[hybrid DFT (HSE06)] rhombohedral MnCl3 in R-3, #148: E_f = -1.1 eV atom⁻¹
[DFT (r2SCAN)] rock-salt HoTe in Fm-3m, #225: atomic volume = 28 Å^3/atom; vs measured: volume 27.67 Å³/atom (diffraction)